With HSE06+D3(BJ), we obtain for 3R-MoSe₂ ((0001) plane strained biaxially by +1.2%) a calculated direct gap Eg,dir of 1.772 eV. Experiment gives unstrained MoSe2 (2H, P63/mmc) a smallest direct gap of 1.69 eV (single crystal, 77 K, A exciton series limit, E perpendicular to c, exciton absorption series).
Calculations on CuGaSiO₄ (Imma) with HSE12s yield a calculated direct gap Eg,dir of 1.591 eV.
With MN15, we obtain for Na₂HgSe₂ (I4/mmm) ((001) plane strained biaxially by -1.6%) a calculated direct gap Eg,dir of 3.572 eV.
Calculations on ordered Sn₀.₂₅Si₀.₇₅ (P4̄m2) (uniaxial [100] strain of +3%, laterally clamped) with GW (G₀W₀@r2SCAN) yield a calculated direct gap Eg,dir of 0.757 eV.
With CAM-B3LYP, we obtain for Hg3SSe2 (C2/c) (remark: doubtful: it relaxed to a cell whose proportions differ from the given one's by over 8%) a calculated direct gap Eg,dir of 5.197 eV.
With PBEsol, we obtain for Li2BaSrSb2 (P-4m2) a calculated direct gap Eg,dir of 1.489 eV.
Calculations on Cs₃RbPd₂Te₄ (C2) with HSE06 yield a calculated direct gap Eg,dir of 1.571 eV.
Calculations on SnI₂ (R3̄m) with DSH yield a calculated direct gap Eg,dir of 2.666 eV. Experiment gives SnI2 (layered 2H-PbI2 type (1T) monolayer, P-3m1) a band gap of 2.9 eV (monolayer, film, scanning tunnelling spectroscopy).
Calculations on Ca3Se2Te (P-3m1) with HSE06 yield a calculated direct gap Eg,dir of 3.247 eV.
Calculations on ScNbO₄ (Pnc2) (lattice fixed to that of AlNbO₄) with vdW-DF-C09 yield a calculated direct gap Eg,dir of 3.091 eV. As measured, unstrained ScNbO4 (monoclinic wolframite-type, P2/c) has a band gap of 4.8 eV (powder, UV-vis diffuse reflectance).
Calculations on InGaAl₂P₄ (Amm2) ((001) plane strained biaxially by +1%) with TASK yield a calculated direct gap Eg,dir of 2.284 eV.
With HSE06, we obtain for high-temperature tetragonal NbPO₅ (lattice fixed to that of NbAsO₅) a calculated direct gap Eg,dir of 4.899 eV.
With GW (G₀W₀@r2SCAN), we obtain for K₂AgYI₆ (R3) a calculated direct gap Eg,dir of 4.808 eV.
Calculations on ordered Ba₀.₅Sr₀.₅Te (R3̄m) with LDA yield a calculated direct gap Eg,dir of 2.081 eV.
Calculations on K₂CdBr₂Cl₂ (C2/m) with r2SCAN yield a calculated direct gap Eg,dir of 4.168 eV.
Calculations on Sr4SnTe5 (I4/mmm) (+1.5% uniaxial strain along [001], other dimensions held) with GW (G₀W₀@PBE) yield a calculated direct gap Eg,dir of 1.220 eV.
With LDA, we obtain for MgAl2TiO6 (R3) a calculated direct gap Eg,dir of 3.540 eV.
Calculations on Bi₃SbSe₃Te₃ (R3m) with r2SCAN+D3(BJ) yield a calculated direct gap Eg,dir of 0.514 eV.
Calculations on Si (C2/m) (under an applied pressure of 0.5 GPa) with HSE06 yield a calculated direct gap Eg,dir of 1.141 eV. Measurements on Si (Fd-3m) at ambient pressure find a smallest direct gap of 3.29 eV (single crystal, 300 K, low-field Schottky-barrier electroreflectance).
With evGW0@r2SCAN, we obtain for SrClI (P4/nmm) (lattice fixed to that of SrBrI) a calculated direct gap Eg,dir of 6.220 eV.
Calculations on V2MoO8 (Cmm2) (-2.25% uniaxial strain along [010], other dimensions held) with GW (G₀W₀@HSE06) yield a calculated direct gap Eg,dir of 3.077 eV.
Calculations on Cd3ZnTe4 (Pmm2) with TASK yield a calculated direct gap Eg,dir of 1.980 eV.
With PBE0, we obtain for 2H-YCuO2 (P63/mmc) (at 10 GPa) a calculated direct gap Eg,dir of 4.947 eV.
With TASK, we obtain for HfZrPtS₆ (Cm) (lattice fixed to that of HfZrPtSe₆) a calculated direct gap Eg,dir of 2.014 eV.